| compound | symmetry | system | method | remark | result | measured |
|---|---|---|---|---|---|---|
| In2NP | P-6m2 | - | r2SCAN+D3(BJ) | - | enthalpy of formation 0.6 eV per atom | - |
| CaGe₂ (calcium digermanide) | #191 | - | LDA | - | D(E) averaged from about 0.2 eV below to about 0.2 eV above EF 0.386 states/eV per atom; average vF 7.938 10⁵ m/s | - |
| Pb2ZrTiO6 | Pmm2 | started as Pm | PW91 | doubtful: it includes the strain energy of another functional's geometry | ΔE relative to Pmm2 -0.19 meV per atom | - |
| Fe7Co4Ni3 | P4/mmm | -1.5% uniaxial strain along [001] | PBEsol | - | atomic volume 11 Å3/atom | - |
| Pb2CrReO6 | Fm-3m | - | SevenNet-l3i5 (machine-learned potential) | - | bulk modulus K 134 GPa | - |
| half-Heusler LiMgBi | F-43m | - | MACE-MPA-0 (machine-learned potential) | without LO-TO splitting | highest Γ-point phonon frequency 233 cm^-1 | - |
| ZnMn₂Te₄ | #227 | under biaxial strain of +1.6% in the (110) plane, other dimensions fixed | PBE | - | mean nearest-neighbour (NN) spacing 2.729 angstrom; min. Mn–1NN distance 2.795 angstrom; maximum first-shell Mn–neighbour separation r_max 2.808 angstrom | - |
| ordered Ga₁.₅Al₀.₅O₃ | #8 | ε_biax = -1% in the (010) plane | PBEsol | - | strain energy 2.672 meV per atom; ⟨σ∥⟩ (tension positive) -3.887 GPa | - |
| ZnTe (zinc telluride) | #160 | - | PBEsol | - | atomic volume 28 Å3/atom | ZnTe (F-43m): volume 28.22 Å³/atom (diffraction) |
| Li₆NBr₃ | #87 | - | HSE06@PBE | - | calculated energy band gap 3.4 eV | - |
| ordered Sc₀.₈₇₅Ga₀.₁₂₅N | #166 | - | PET-OMat-S (machine-learned potential) | - | enthalpy of formation -1.7 eV per atom | - |
| Au₂CuSn₃ | #12 | - | PET-MAD-S 1.6 (machine-learned potential) | without LO-TO splitting | highest Γ-point phonon frequency 204 cm^-1 | - |
| CaNi2Cd3 | Cmcm | - | PBE | - | enthalpy of formation -0.1 eV per atom | - |
| WSiO4 | F-43m | - | LDA | - | atomic volume 22 Å3/atom | - |
| Ga4AlN5 | I-4m2 | - | PBE | - | atomic volume 12 Å3/atom | - |
| Cs2Zn3N2Te | P6/mmm | - | PBE+D3(BJ) | - | calculated minimum direct energy gap 0.408 eV | - |
| SiC (carborundum) | #187 | - | PET-MAD-S 1.6 (machine-learned potential) | - | atomic volume 9 Å3/atom | SiC (R3m): volume 10.35 Å³/atom (diffraction) |
| Ti2Ta2NbVC6 | Amm2 | - | LDA | - | D(E) averaged from about 0.4 eV below to about 0.4 eV above EF 0.393 states/eV per atom | - |
| LuInN₂ | #123 | - | MACE-MPA-0 (machine-learned potential) | - | GH 124.7 GPa; E_VRH 303.6 GPa; C11 377.8 GPa; C12 65.21 GPa; C13 99.64 GPa; C33 326.8 GPa | - |
| KAuS | #63 | - | AM05 | - | electron effective mass 0.50 mₑ | - |
| InAl2NP2 | I-4m2 | - | PBE | - | atomic volume 18 Å3/atom | - |
| La3Tl | Pm-3m | +2.4% biaxial strain in the (001) plane | r2SCAN | - | atomic volume 33 Å3/atom | unstrained La3Tl (Pm-3m): volume 33.75 Å³/atom (diffraction) |
| Cu₂Ag₄GaSi | #166 | - | SevenNet-l3i5 (machine-learned potential) | - | atomic volume 16 Å3/atom | - |
| Cs₂RbF₃ | #139 | - | PBEsol | - | enthalpy of formation -2.9 eV per atom | - |